First-principles data

[PBE] ScInO3 (space group R3c): elastic constant C33 = 221.1 GPa, elastic constant C44 = 67.48 GPa, Poisson's ratio (Hill average) = 0.315, longitudinal speed of sound in a polycrystal = 6.797 km/s, transverse speed of sound in a polycrystal = 3.531 km/s, elastic Debye temperature = 505.2 K
[PBEsol] Y2Sc2InN5 (space group I4/mmm): elastic constant C33 = 351.2 GPa, elastic constant C44 = 105.2 GPa, Poisson's ratio (Hill average) = 0.237
[PBE] HfZr2TiN4 (space group P4/mmm): elastic constant C33 = 562.1 GPa, elastic constant C44 = 124.8 GPa, Poisson's ratio (Hill average) = 0.244
[PBEsol] TiHfCN (space group P4mm): elastic constant C33 = 558.8 GPa, elastic constant C44 = 179.8 GPa, Poisson's ratio (Hill average) = 0.203 [measured: TiHfCN (alloy, Fm-3m): Poisson's ratio = 0.21 (sound velocity)]